DFT results

When CaMn₂Bi₂ [P-3m1, No. 164] is calculated with DFT-LDA (remark: not the ground state), the mean density of states in a window of roughly ±0.2 eV centred on E_F is 1.353 states/eV per atom, the spin polarization ratio near the Fermi energy is -53.19 %, the maximum site-projected spin moment is 3.521 μ_B, the E_MCA (positive: easy axis, negative: easy plane) is -1.264 meV per atom, the MCA energy density (+ easy axis, − easy plane) is -7.652 MJ/m³ and the orbital contribution to the magnetic moment of the most magnetic element is 0.095 μ_B. Experiment gives it an ordered moment of 3.85 μB (trigonal CaAl2Si2-type, for Mn, neutron diffraction).